First-principles data

With DFT-r2SCAN, we obtain for Ga3AlSbN3 (space group Pm) a density of 5.274 g/cm3, an average nearest-neighbor distance ⟨dNN⟩ of 1.996 Å, an a of 5.186 Å, a unit-cell parameter b of 3.251 Å, a lattice parameter c of 7.469 Å and a lattice angle β of the conventional cell of 90.95 deg.

With DFT-PBEsol, we obtain for K2Sr2AsP (space group P-4m2) a C33 of 54.62 GPa, a C44 of 11.03 GPa, a VRH Poisson's ratio of 0.285, a polycrystalline longitudinal sound velocity of 3.991 km s⁻¹, an aggregate shear-wave velocity VS of 2.188 km s⁻¹ and a θD from the mean sound velocity of 224.3 K.

With DFT-r2SCAN, we obtain for B20 RuGe (space group P213) (+1% uniaxial strain along [110]) a lowest zone-center optical phonon frequency (negative if imaginary) of 118.7 1/cm.

With DFT-PBEsol, we obtain for Mg2IrAl3 (space group R-3m) a bulk resistivity × MFP, basal plane of 17.16 10⁻¹⁶ Ω m², a ρλ along the c-axis of 15.33 10⁻¹⁶ Ω m², a VRH Poisson's ratio of 0.247, a polycrystalline longitudinal sound velocity of 5.972 km s⁻¹, an aggregate shear-wave velocity VS of 3.459 km s⁻¹ and a θD from the mean sound velocity of 448.3 K.

Calculations on Zn2BC2 (space group I4/mmm) with RPA@r2SCAN (remark: doubtful: it includes the strain energy of another functional's geometry) yield a ΔHf of 0.63 eV/atom.

With r2SCANh, we obtain for Ca2MgN2 (space group C2/m) a calculated direct band gap of 1.248 eV.

Calculations on Mn2VO4 (space group C2/m) (on the lattice of Zn2VO4) with HISS (remark: doubtful) yield a calculated electronic band gap of 2.77 eV.

With DFT (LDA), we obtain for VWCr2 (space group Fm-3m) (remark: without LO-TO splitting) an ω_max(Γ) of 314 1/cm.

With PET-OMat-S (machine-learned potential), we obtain for BaMgSbH (space group P3m1) a volume of 26.0 Å3/atom.

With DFT-PBEsol, we obtain for LiK2BiCl6 (space group R3) a C13 of 13.95 GPa, a C33 of 20.95 GPa, a C44 of 6.42 GPa, a VRH Poisson's ratio of 0.352, a polycrystalline longitudinal sound velocity of 3.044 km s⁻¹ and an aggregate shear-wave velocity VS of 1.455 km s⁻¹.

Calculations on Mo2NiRh (space group Pmm2) with DFT-PBEsol yield a resistivity ρ at 300 K of 14.5 μΩ cm.

Calculations on Ag2HfWO6 (space group R-3) with DFT (LDA) yield a ΔHf of -2.26 eV/atom.

With DD-PBE0+SOC, we obtain for BaHfP2O8 (space group C2/m) (+1.5% [001] uniaxial strain) a calculated electronic band gap of 8.63 eV.

With DFT-HSE06, we obtain for Sr2GeAl7 (space group P-4m2) a density of electronic states g(E) within roughly 0.2 eV on either side of the Fermi level of 0.216 states/eV per atom.

With DFT-r2SCAN, we obtain for Lu3ScZn2In2 (space group I4mm) a volume of 22.0 Å3/atom.

With DFT-HSE06, we obtain for CdGeP2 chalcopyrite (-3% (110) biaxial strain) a volume of 21.7 Å3/atom. Measurements on unstrained CdGeP2 (I-42d) find a volume of 22.15 Å³/atom (diffraction).

Calculations on MgZn2Ga2O6 (space group R3m) with SevenNet-l3i5 (machine-learned potential) yield a B0 of 149 GPa.

Calculations on δ-WN (space group P-6m2) with HISS yield a volume of 9.9 Å3/atom. Measurements on it find a volume of 10.23 Å³/atom (diffraction).

With r2SCAN+rVV10, we obtain for WF5 (space group C2/c) a density of electronic states g(E) within roughly 0.4 eV on either side of the Fermi level of 0.547 states/eV per atom.

Calculations on BaZn2P2 (space group I4/mmm) with optB88-vdW yield a density of electronic states g(E) within roughly 0.2 eV on either side of the Fermi level of 0.033 states/eV per atom.

Calculations on Y2IrGa3 (space group Cm) with DFT-PBEsol yield a lowest zone-center optical phonon frequency (negative if imaginary) of 89.79 1/cm, an electron-phonon coupling strength λ of 0.585 and an electron mean free path λ (300 K) of 3.872 nm.

Calculations on InGaAlBAs4 (space group I-4) with GFN1-xTB (tight binding) yield a volume of 20.4 Å3/atom.

With DFT-HSE06, we obtain for delafossite CuGaO2 (space group R-3m) an a of 2.984 Å, a lattice parameter c of 17.18 Å, a density of 6.216 g/cm3 and an average nearest-neighbor distance ⟨dNN⟩ of 1.893 Å. When it is measured, a = 2.98 Å (delafossite) and the density is 6.034 g/cm³ (X-ray).

Calculations on ZrTaHf2 (space group Fm-3m) with TM yield a density of electronic states g(E) within roughly 0.2 eV on either side of the Fermi level of 1.806 states/eV per atom and an avg. Fermi velocity vF of 3.397 10⁵ m/s.